Simulation summary

1. SiGe5Sb8 [No. 9]: PET-MAD-S 1.6 (machine-learned potential) bulk modulus 31 GPa
2. Cu2Ag [Fd-3m]: DFT (PBEsol) bulk modulus 142 GPa
3. Nb2Sn [No. 65]: HSE06 hybrid DFT bulk modulus 167 GPa
4. Ta5Pt [No. 65]: DFT (PBEsol) bulk modulus 230 GPa
5. BaSr3Cd2Sb4 [No. 8]: SevenNet-0 (machine-learned potential) (remark: doubtful: it relaxed to a cell whose proportions differ from the given one's by over 8%) bulk modulus 25 GPa
6. Cs2SiCl4Br2 [No. 139]: DFT-LDA bulk modulus 19 GPa
7. Fe3RuGa12 [No. 38]: PET-OMat-S+D3(BJ) (machine-learned potential) bulk modulus 114 GPa
8. BaLaCu2Zn2 [No. 164]: PET-OMAD-S (machine-learned potential) (remark: doubtful: it relaxed to a cell whose proportions differ from the given one's by over 8%) bulk modulus 45 GPa
9. Al4TeS5 [No. 1]: DFT (PBEsol) bulk modulus 37 GPa
10. Pd2Au3In3 [No. 189]: DFT (PBEsol) bulk modulus 128 GPa
11. LaZnPO [No. 166]: HSE03 bulk modulus 97 GPa
12. K2HfRuO6 [No. 225]: MACE-MPA-0 (machine-learned potential) bulk modulus 151 GPa
13. HfRuSi [No. 62]: PET-OMAD-S (machine-learned potential) bulk modulus 187 GPa
14. Ta2Hf5 [I4/mmm]: PET-OMAD-S (machine-learned potential) bulk modulus 99 GPa
15. YCuSnSeS2 [No. 9]: SevenNet-l3i5 (machine-learned potential) bulk modulus 38 GPa
16. Y3GaSe2 [No. 71]: PET-OMAD-S (machine-learned potential) bulk modulus 70 GPa
17. ZrCu2In [Fm-3m]: PET-OMAD-S (machine-learned potential) bulk modulus 120 GPa
18. Co4P4Se3S [R3]: PET-OMat-S+D3(BJ) (machine-learned potential) bulk modulus 155 GPa
19. Ba2Cd6BiSb [Amm2]: DFT (PBEsol) bulk modulus 42 GPa
20. Mn3ZnS2Te2 [Pm]: MACE-MPA-0 (machine-learned potential) (remark: doubtful) bulk modulus 34 GPa
21. CdLaY [No. 63]: PET-MAD-S 1.6 (machine-learned potential) bulk modulus 37 GPa
22. MoP [No. 194]: PET-OMAD-S (machine-learned potential) bulk modulus 214 GPa [experiment: MoP (WC-type hexagonal, P-6m2): bulk modulus = 213 GPa (powder, 300 K, high-pressure synchrotron XRD)]
23. Hf2V3Cu [No. 166]: MACE-MPA-0 (machine-learned potential) bulk modulus 122 GPa
24. Ti6AgGe [No. 187]: DFT (PBEsol) bulk modulus 132 GPa
25. Hf4Pd [No. 139]: DFT (PBEsol) bulk modulus 123 GPa
26. VNi2Ga [No. 123]: DFT (PBEsol) bulk modulus 200 GPa
27. AgGaZn5 [P4/mmm]: HSE06 hybrid DFT bulk modulus 64 GPa
28. B7N6As [No. 160]: PET-OMat-S (machine-learned potential) (remark: doubtful: the cell is unstable against strain in DFT) bulk modulus 139 GPa
29. Co5Al3 [No. 229]: DFT (PBEsol) bulk modulus 192 GPa
30. Sc2CuZn3 [R-3m]: PET-OMat-S (machine-learned potential) bulk modulus 84 GPa
31. ZnInPS [No. 160]: DFT (PBEsol) bulk modulus 68 GPa
32. Be2ZnCdS4 [No. 6]: DFT (PBEsol) bulk modulus 80 GPa